Calculated properties

Al$_6$AsP$_2$Sb$_3$ [Cm, #8], +1.6% uniaxial deformation along [001]
functional: PBE+D3(BJ)
remark: doubtful: it includes the strain energy of another functional's geometry
energy relative to the unstrained cell: 4.546 meV/atom

KEu2GaP2 [Ibam]
functional: PBE+U
formation energy: -0.54 eV/atom

ordered Hf$_{0.5}$Ti$_{0.5}$O$_2$ [P2$_1$, #4]
functional: DFT-PBE
calculated band gap: 2.72 eV
observed: Hf0.5Ti0.5O2 (orthorhombic, Pbcn): optical gap 3.42 eV (nanostructure, nanocrystalline sputtered film, allowed indirect transition, optical transmission)

monoclinic dicopper tin trisulfide
functional: DFT-r2SCAN
volume: 20.0 Å³/atom
observed: volume 20.11 Å³/atom (diffraction)

NbMo$_5$ [Cmmm, #65]
functional: DFT-r2SCAN
density of states within about 0.2 eV of the Fermi level: 0.494 states/eV per atom

TiAg [P4/nmm], on the lattice of TiCu
functional: DFT-PBEsol
density of states within about 0.2 eV of the Fermi level: 0.466 states/eV per atom
mean Fermi velocity: 4.768 10⁵ m/s

elemental tantalum (Ta) [Fm$\bar{3}$m, #225]
functional: DFT-PBEsol
density: 16.47 g/cm³
mean distance to the nearest neighbour: 2.955 Å
lattice constant a: 4.179 Å
mean distance from the Ta site to its 12 nearest neighbours: 2.955 Å
observed: Ta (Im-3m): density 16600 kg/m³ (at STP)

hexagonal germanium(IV) oxide
functional: DFT-PBE
shear modulus (Hill average): 25.74 GPa
Young's modulus (Hill average): 62.93 GPa
elastic constant C11: 58.66 GPa
elastic constant C12: 20.60 GPa
elastic constant C13: 23.84 GPa
observed: C11 68.1 GPa (single crystal, Brillouin scattering), C12 25.1 GPa (single crystal, Brillouin scattering), C13 32 GPa (single crystal, Brillouin scattering); GeO2 (amorphous): shear modulus 18.7 GPa (glass, listed for glass transition range), Young's modulus 43.1 GPa

MgFBr [P6$_3$/mmc, #194]
functional: DFT-r2SCAN
hole mass (harmonic mean over directions): 1.647 m_e

CoPt$_2$NiSi$_4$ [Pm, #6], 6 GPa
functional: DFT-r2SCAN
density of states within about 0.2 eV of the Fermi level: 0.264 states/eV per atom

ZrCuSi$_2$ [P4/nmm, #129], -3% (001) biaxial strain
functional: DFT (LDA)
density of states within about 0.2 eV of the Fermi level: 0.348 states/eV per atom
energy relative to the unstrained cell: 23.64 meV/atom
mean in-plane stress, positive in tension: -8.902 GPa

AsPSe3 [C2/m]
functional: PBE+D3(BJ)
remark: doubtful: the gap is so narrow that the bands may be inverted
hole mass (harmonic mean over directions): 0.147 m_e

HfZrGe$_2$O$_8$ [Amm2, #38]
functional: DFT-HSE06
calculated smallest direct gap: 2.643 eV

Mg$_2$ZnO$_3$ [P$\bar{3}$m1, #164]
functional: PBE+D3(BJ)
mean electron effective mass: 0.30 m_e

SrFeCO$_2$ [P4/mmm, #123], -4.5% uniaxial deformation along [001]
functional: SevenNet-0 (machine-learned potential)
energy relative to the unstrained cell: 38.79 meV/atom
uniaxial stress, positive in tension: -26.16 GPa

Co2ZrSi2 [I4/mmm], -2.25% uniaxial strain along [110], other dimensions held
functional: DFT-PBEsol
lowest optical phonon at the zone centre (negative if imaginary): 176.3 cm⁻¹

HfSnS4 [Cm]
functional: HSE06@PBE
calculated smallest direct gap: 1.296 eV

HfMoN$_2$ [P$\bar{6}$m2, #187]
functional: MACE-MPA-0 (machine-learned potential)
volume: 11.0 Å³/atom

NaLiAs$_2$Se$_4$ [Cm, #8], -2% uniaxial deformation along [010]
functional: DFT-PBEsol
mean electron effective mass: 0.12 m_e

MgVPCl [P4/mmm], -2.25% biaxial strain in the (001) plane, other dimensions held
functional: DFT-PBEsol
net magnetic moment: 0.00 μB/atom

Cd$_5$HgS$_3$Te$_3$ [P3m1, #156], +2% (11$\bar{2}$0) biaxial strain
functional: DFT-HSE06
remark: doubtful: the step to a band edge, which was taken from another method's bands, may not hold here
calculated band gap: 0.19 eV

PtSeTe, atomically thin sheet
functional: DFT-HSE06
calculated smallest direct gap: 1.815 eV

Mg3ZnO4 [Pm-3m]
functional: PBEsol+D3(BJ)
remark: doubtful: it includes the strain energy of another functional's geometry
formation energy: -2.50 eV/atom

LuInGaAlO$_6$ [Cm, #8], -1.2% uniaxial deformation along [010]
functional: PET-OMAD-S (machine-learned potential)
volume: 11.0 Å³/atom

CsCl-type LaZn [Pm$\bar{3}$m, #221]
functional: DFT (LDA)
density of states within about 0.2 eV of the Fermi level: 0.949 states/eV per atom
mean Fermi velocity: 4.712 10⁵ m/s

W$_2$NbCN$_2$ [Pm, #6]
functional: DFT-PBEsol
calculated band gap: 0.00 eV

Ba$_2$NbSnO$_6$ [P4/mmm, #123], +1.6% (110) biaxial strain
functional: DFT-PBE
strain normal to the (110) plane: -0.961 %

LiScO2 [P41212]
functional: DFT-PBEsol
formation energy: -2.92 eV/atom

Si$_4$Ge$_3$C [P$\bar{4}$3m, #215], +3% (001) biaxial strain
functional: PET-MAD-S 1.6 (machine-learned potential)
volume: 18.6 Å³/atom

PtSn$_4$ [Ccce, #68], +2% biaxial (001) strain at constant perpendicular cell length
functional: MACE-MPA-0 (machine-learned potential)
energy relative to the unstrained cell: 7.814 meV/atom
mean in-plane stress, positive in tension: 2.405 GPa

ordered AlP$_{0.75}$As$_{0.25}$ [R3m, #160], -2% uniaxial deformation along [1$\bar{1}$00]
functional: GFN1-xTB (tight binding)
volume: 21.3 Å³/atom

GaAl3As3Sb [Pmm2]
functional: DFT-PBEsol
formation energy: -0.30 eV/atom